{"compound": "GePa3", "space_group": "Pm-3m, cubic", "system": "(221) face", "method": "r²SCAN", "E_vac − EF [eV]": 3.40}
{"compound": "ZnBeTe2", "space_group": "P-4m2", "method": "r²SCAN", "enthalpy of formation [eV per atom]": -0.50}
{"compound": "Al2NP", "space_group": "I-42d, tetragonal", "method": "r²SCAN", "magnetic moment per atom [μB/atom]": 0.00}
{"compound": "OsAsP", "space_group": "P2/m", "method": "the RPA on a reaction (on r²SCAN's orbitals)", "RPA energy released on O2 uptake [eV per molecule]": 5.27}
{"compound": "rocksalt MnO", "space_group": "Fm-3m, cubic", "method": "PBEsol+DMFT at 600 K", "magnetic-ion share of the DOS at whichever edge of that gap has the smaller share [%]": 0.00}
{"compound": "full-Heusler Co2FeGa", "system": "compare: elements", "observed": "volume = 11.80 Å³/atom (diffraction), formation enthalpy = -103.2 kJ/mol (powder, 298 K, high-temperature direct synthesis calorimetry)", "method": "RPBE", "volume calculated with the RPBE functional [A^3/atom]": 12.02, "energy of formation E_f at the RPBE level [eV per atom]": -0.217, "highest RPBE on-site magnetic moment [μB]": 2.82}
{"compound": "Cs2S3Ti", "space_group": "Cmcm, orthorhombic", "system": "(112) face", "method": "r²SCAN", "surface energy σ [J m⁻²]": 0.22}
{"compound": "CuK2P", "space_group": "Cmcm, orthorhombic", "system": "(110) face", "method": "r²SCAN", "surface energy σ [J m⁻²]": 0.41}
{"compound": "AlGeV6", "space_group": "Pm-3, cubic", "method": "r²SCAN+DMFT at 600 K with a fixed double counting, paramagnetic", "DMFT spectral gap in the paramagnetic state [eV]": 0.0, "DMFT mass enhancement 1/Z": 1.28, "γ per formula unit (DMFT) [mJ/(mol K²)]": 53.4, "maximum root-mean-square z component of the instantaneous local moment in DMFT [μB]": 1.86, "max. long-lived local moment mz (DMFT, PM phase) [μB]": 0.30}
{"compound": "RbSc2F7", "space_group": "Cmmm", "method": "HSE06", "HSE06 bulk modulus [GPa]": 80, "G_HSE06 [GPa]": 41, "Young's modulus calculated with HSE06 [GPa]": 105}
{"compound": "Fe4Mn8Y", "space_group": "Cm, monoclinic", "method": "r²SCAN", "maximum local magnetic moment [μB]": 3.58, "μ0M [T]": 0.09, "absolute DOS spin polarization at EF [%]": 11, "min(E_non-FM) − EFM [meV per magnetic atom]": -165}
{"compound": "Cu3K3P2", "space_group": "R-3m, rhombohedral", "method": "HSE06", "computed band gap Eg [eV]": 2.09}
{"compound": "Mn2NiS4", "space_group": "Imma, orthorhombic", "method": "r²SCAN", "magnetic moment per atom [μB/atom]": 0.87}
{"compound": "ClF2OP", "space_group": "Pnma, orthorhombic", "system": "(110) face", "method": "r²SCAN+rVV10", "surface energy σ [J m⁻²]": 0.12}
{"compound": "AlCuOSe", "space_group": "P4/nmm, tetragonal", "method": "r²SCAN", "mass density [g/cm³]": 5.68, "energy above the convex hull of competing phases [meV per atom]": 447, "atomisation energy per atom [eV per atom]": 4.44, "electronic DOS g(EF) [per eV per atom]": 0.22}
{"compound": "CoGaGe", "space_group": "Pnma, orthorhombic", "method": "PBEsol+DMFT at 600 K with a fixed double counting, paramagnetic", "DMFT spectral gap in the paramagnetic state [eV]": 0.0, "DMFT mass enhancement 1/Z": 1.26, "γ per formula unit (DMFT) [mJ/(mol K²)]": 6.5, "maximum root-mean-square z component of the instantaneous local moment in DMFT [μB]": 1.36, "max. long-lived local moment mz (DMFT, PM phase) [μB]": 0.13}
{"compound": "AlO3Sb", "space_group": "R-3, rhombohedral", "method": "r²SCAN", "B0 [GPa]": 37}
{"compound": "LaRu2Si", "space_group": "Cmcm, orthorhombic", "method": "r²SCAN", "mass density [g/cm³]": 8.06, "energy above the convex hull of competing phases [meV per atom]": 16, "atomisation energy per atom [eV per atom]": 5.93, "electronic DOS g(EF) [per eV per atom]": 0.56}
{"compound": "Ce2Rh4Pt2B", "space_group": "I4/mmm", "method": "r²SCAN", "modulus of rigidity [GPa]": 49, "tensile modulus [GPa]": 136}
{"compound": "NiTc", "space_group": "I4_1/amd, tetragonal", "method": "r²SCAN", "average volume per atom [A^3/atom]": 12.4}
{"compound": "CoO6Sr2W", "space_group": "P2_1/c, monoclinic", "method": "r²SCAN+U", "enthalpy of formation [eV per atom]": -2.63}
{"compound": "GeMn2V", "space_group": "Fm-3m, cubic", "system": "(100) face", "method": "r²SCAN", "surface energy σ [J m⁻²]": 1.50}
{"compound": "Mn3Pd7", "space_group": "C2/m, monoclinic", "method": "r²SCAN", "maximum local magnetic moment [μB]": 4.20, "μ0M [T]": 0.00, "absolute DOS spin polarization at EF [%]": 0.00, "min(E_non-FM) − EFM [meV per magnetic atom]": -46}
{"compound": "AgGe", "space_group": "I4/mmm", "method": "derived from r²SCAN and from the RPA on formation and cohesion (on r²SCAN's orbitals)", "ΔEf(RPA) − ΔEf(DFT) [eV per atom]": 0.109}
{"compound": "CdZn2Zr2", "space_group": "P4/mbm, tetragonal", "method": "r²SCAN", "mass density [g/cm³]": 7.49, "energy above the convex hull of competing phases [meV per atom]": -11, "atomisation energy per atom [eV per atom]": 3.37, "electronic DOS g(EF) [per eV per atom]": 0.40}
{"compound": "Ag2Al2SeTe3", "space_group": "C2, monoclinic", "method": "r²SCAN", "mass density [g/cm³]": 5.21, "energy above the convex hull of competing phases [meV per atom]": 10, "atomisation energy per atom [eV per atom]": 3.29}
{"compound": "Ba9O24Sc2Si6", "space_group": "R-3, rhombohedral", "method": "r²SCAN", "magnetic moment per atom [μB/atom]": 0.00}
{"compound": "Sc3Al", "space_group": "P63/mmc", "method": "the RPA on the volume (on r²SCAN's orbitals)", "RPA equilibrium volume [A^3/atom]": 21.91}
{"compound": "O7Si2V2", "space_group": "P-1, triclinic", "method": "HSE06", "enthalpy of formation [eV per atom]": -2.81}
{"compound": "S6Sb2SnTl2", "space_group": "P-3, trigonal", "method": "r²SCAN+rVV10", "enthalpy of formation [eV per atom]": -0.43}
{"compound": "Ca2F6Mn", "space_group": "P4_2/mnm, tetragonal", "method": "r²SCAN+U", "remark": "the magnetic order is undecided", "maximum local magnetic moment [μB]": 4.29, "μ0M [T]": 0.43, "min(E_non-FM) − EFM [meV per magnetic atom]": 0.0}
{"compound": "Al2MgS2Se2", "space_group": "R-3m, rhombohedral", "method": "r²SCAN+rVV10", "B0 [GPa]": 38}